Computed values

Task: estimate the DFT (PBEsol) result for orthorhombic WTaAg$_{2}$ in Imm2 (at a pressure of 3 GPa).
Answer: average volume per atom 16.7 Å³ per atom

Task: estimate the PET-OMAD-S+D3(BJ) (machine-learned potential) result for monoclinic AuAgTe$_{4}$ in P2/c (uniaxial strain ∥ [010]: +0.75%) (remark: doubtful: it relaxed to a cell whose proportions differ from the given one's by over 8%).
Answer: strain energy per atom 0.168 meV per atom and stress along the uniaxial loading direction (positive for tension) 0.303 GPa

Q: What does r2SCAN meta-GGA give for tetragonal Nb$_{2}$RuCu in P4/mmm (uniaxial ε_[001] = -3%, ε$_{⊥}$ = 0)?
A: The density of electronic states g(E) within roughly 0.2 eV on either side of the Fermi level is 0.709 states/eV per atom, the mean carrier speed at the Fermi energy is 3.183 10⁵ m/s, the strain energy per atom is 11.42 meV per atom and the stress along the uniaxial loading direction (positive for tension) is -7.805 GPa.

Task: estimate the DFT (PBEsol) result for tetragonal RbMn$_{2}$AsSe in I-4m2 (remark: not the ground state).
Answer: ρ$_{calc}$ 4.292 g cm⁻³, average nearest-neighbor distance 2.580 angstrom, unit-cell parameter a 4.641 angstrom, unit cell dimension c 12.55 angstrom and mean distance between the manganese site and the 3 closest atoms 2.422 angstrom

Q: What does DFT (PBEsol) give for a 2D slab of PtSe$_{2}$ (platinum diselenide)?
A: The average in-plane Young's modulus of the sheet is 67.93 N/m.

Q: What does DFT (PBEsol) give for a sheet of HfSn3S8 (+1% biaxial strain in its plane)?
A: The E$_{vac}$ − E$_{CBM}$ is 5.92 eV.

Task: estimate the SevenNet-l3i5 (machine-learned potential) result for Cd2Re2O7 in Fd-3m.
Answer: E$_{f}$ -1.32 eV/atom

Task: estimate the DFT (PBEsol) result for monoclinic TiTaAl$_{2}$ in C2/m (remark: doubtful: it includes the strain energy of another functional's geometry).
Answer: E$_{f}$ -0.34 eV/atom

Q: What does rev-vdW-DF2 give for rhombohedral SnGeSTe in R3m (remark: without LO-TO splitting)?
A: The highest-frequency Γ mode without LO–TO splitting is 195 cm⁻¹.

Task: estimate the PBE0 result for InBAl2Sb4 in Pm (remark: doubtful: the step to a band edge, which was taken from another method's bands, may not hold here).
Answer: calculated direct gap E$_{g}$,dir 1.386 eV

Q: What does DFT (PBE) give for Co in Fm-3m (+1.2% biaxial strain in the (001) plane)?
A: The density of electronic states g(E) within roughly 0.2 eV on either side of the Fermi level is 1.194 states/eV per atom, the mean carrier speed at the Fermi energy is 3.684 10⁵ m/s, the spin polarization near E$_{F}$ is -73.82 %, the largest atomic spin magnetic moment is 1.742 μB, the strain energy per atom is 2.400 meV per atom and the average of the two in-plane principal stresses (tension taken as positive) is 2.932 GPa.
Measurements on Co (cubic close-packed (fcc), nanocrystalline, Fm-3m) find an ordered moment of 1.8 μB (film, 21.6 nm, for Co, 300 K, SQUID magnetometry).

Q: What does DFT (PBEsol) give for LiNbP2 in R-3m?
A: The ρ$_{calc}$ is 4.130 g cm⁻³, the average nearest-neighbor distance is 2.534 angstrom, the unit-cell parameter a is 3.350 angstrom, the unit cell dimension c is 20.08 angstrom and the mean distance between the lithium site and the 12 closest atoms is 2.978 angstrom.